NaSrP (space group P-62m) by PBEsol => hole effective mass (harmonic mean over directions) 0.296 m_0, Hill-averaged shear modulus GH 30.57 GPa, Hill Young's modulus EH 73.32 GPa, C11 75.68 GPa, C12 19.91 GPa
D019 Zr3Al by TASK => DOS near EF (about ±0.2 eV) 0.741 states/eV per atom
ZrNb3C3 (space group R3m), at 3 GPa by N12 (remark: doubtful: the average over energy may be far from the value at the Fermi level itself, and can even change the other way) => DOS near EF (about ±0.2 eV) 0.623 states/eV per atom
SrMgCu (space group P4/nmm, no. 129) by PBEsol => electrical resistivity at 300 K 15.5 μΩ·cm
HfZrSe2Te2 (space group P3m1, no. 156) by LDA => formation energy per atom -1.09 eV per atom
InAlP2 (space group P3m1), +3% biaxial strain in the (0001) plane, other dimensions held by GFN1-xTB (tight binding) => total energy per atom referenced to zero strain 19.76 meV/atom, avg. in-plane stress (+ = tension) 4.156 GPa
In2GaN3 (space group P-3m1) by PET-OMat-S+D3(BJ) (machine-learned potential) => volume 11.7 Å³ per atom
MnAlF5 (space group Immm, no. 71) by HSE06 (remark: doubtful: two programs disagree under PBEsol) => largest F–ligand distance in the first coordination shell 2.019 Å
GdOs2Si2 (space group I4/mmm, no. 139) by PBEsol => net magnetization 0.00 Bohr magnetons per atom
TaCo2B2 (space group I4/mmm, no. 139), -2.25% biaxial strain in the (110) plane by PBEsol (remark: without LO-TO splitting) => maximum zone-center phonon frequency (no LO-TO splitting) 745 1/cm
Ca2GaGe (space group Amm2, no. 38) by PET-MAD-S 1.6 (machine-learned potential) => Hill-averaged shear modulus GH 34.59 GPa, Hill Young's modulus EH 82.32 GPa, ν (Hill average) 0.190, polycrystalline P-wave velocity 4.988 km s⁻¹, polycrystalline transverse sound velocity 3.086 km s⁻¹, Debye temperature from elastic constants 344.6 K
TiGeO4 (space group P2_12_12, no. 18), on the lattice of SnGeO4 by HSE06 => calculated minimum direct band gap 3.672 eV
NbPt2 (space group Immm, no. 71), +3% shear strain between [100] and [001] by HSE06 => DOS near EF (about ±0.2 eV) 0.413 states/eV per atom, avg. Fermi velocity vF 7.968 10⁵ m/s, total energy per atom referenced to zero strain 3.641 meV/atom, shear stress 2.455 GPa
TaTe4 (space group P4/mcc) by MN12-SX => calculated band gap 0.00 eV [measured: band gap 0 eV (metallic, no gap)]
Ba4Mg2CuAuSn4 (space group Imm2, no. 44) by HSE06 => DOS near EF (about ±0.4 eV) 0.602 states/eV per atom
AuHg2InTe4 (space group I-42m, no. 121) by PBEsol => Hill-averaged shear modulus GH 15.14 GPa, Hill Young's modulus EH 40.91 GPa, C11 57.52 GPa, C12 40.14 GPa, C13 40.13 GPa, C33 57.28 GPa
Mn3Co4Ge (space group I4/mmm, no. 139), -0.8% biaxial strain in the (100) plane by PBEsol => DOS near EF (about ±0.2 eV) 0.578 states/eV per atom, spin polarization ratio near the Fermi energy 97.76 %, largest local spin magnetic moment μ_spin 2.885 μB, total energy per atom referenced to zero strain 1.990 meV/atom, avg. in-plane stress (+ = tension) -3.677 GPa
NbRuAs (space group F-43m, no. 216) by r2SCAN (remark: without LO-TO splitting) => maximum zone-center phonon frequency (no LO-TO splitting) 243 1/cm
TiTa2Ge2Si4 (space group C222, no. 21) by r2SCAN => volume 14.8 Å³ per atom
Y2AgCu (space group P4/mmm) by r2SCAN => electrical resistivity at 300 K 19.8 μΩ·cm
Sc2Ti2BiSb (space group I4mm, no. 107) by r2SCAN+rVV10 => DOS near EF (about ±0.2 eV) 1.077 states/eV per atom
SrAu5 (space group F-43m, no. 216) by optB88-vdW (remark: without LO-TO splitting) => maximum zone-center phonon frequency (no LO-TO splitting) 197 1/cm
V2B3 (space group Cmcm, no. 63), +2% uniaxial strain along [100] by r2SCAN => calculated band gap 0.00 eV
SnZrPb2O7 (space group C2, no. 5) by MACE-MPA-0 (machine-learned potential) => lowest optical phonon frequency at Γ (imaginary shown as negative) -88.22 1/cm
Sr2CoRuFe2Si4 (space group C222, no. 21) by HSE06 => volume 17.3 Å³ per atom
SrCaAuSb (space group F-43m, no. 216) by LDA => C44 21.05 GPa, ν (Hill average) 0.287, polycrystalline P-wave velocity 3.510 km s⁻¹, polycrystalline transverse sound velocity 1.918 km s⁻¹, Debye temperature from elastic constants 214.3 K
BeZn3S4 (space group P-43m, no. 215) by PBEsol (remark: without LO-TO splitting) => maximum zone-center phonon frequency (no LO-TO splitting) 507 1/cm
ZrTi5Te4 (space group Cmmm, no. 65) by r2SCAN+D3(BJ)-ATM => calculated band gap 0.00 eV
Ba3SiO5 (space group P-43m) by MACE-MPA-0+D3(BJ) (machine-learned potential) (remark: without LO-TO splitting) => maximum zone-center phonon frequency (no LO-TO splitting) 833 1/cm
Be3CdS3Se (space group R3m, no. 160) by PBEsol (remark: without LO-TO splitting) => maximum zone-center phonon frequency (no LO-TO splitting) 617 1/cm
Co2SnSi2 (space group P-3m1), on the lattice of Co2AlSi2 by r2SCAN => DOS near EF (about ±0.2 eV) 0.328 states/eV per atom
Al2BP2As (space group P3m1) by PET-MAD-S 1.6+D3(BJ) (machine-learned potential) => bulk elastic modulus 95 GPa